Calculated properties

Compound & Space group & System & Functional & Result & expt. \\
\hline
NaLiAl2S4 & C222_1, orthorhombic & - & PBEsol & S-wave velocity of the polycrystalline material 2.459 km s⁻¹; Debye temperature Θ_D from the average sound velocity 295.0 K & - \\
Ta2O5 (tantala) & Pmmn, orthorhombic & (100)-plane biaxial strain: +1.5% & PET-OMat-S+D3(BJ) (machine-learned potential) & V/N 14.3 Å^3/atom & unstrained Ta2O5 (Pmmm): volume 12.73 Å³/atom (diffraction) \\